Li2U3O7(PO4)2 (I41/amd): theory against experiment

Volume
- calculated, r2SCAN: 14.65 Å³/atom
- experiment: 14.39 Å³/atom (diffraction)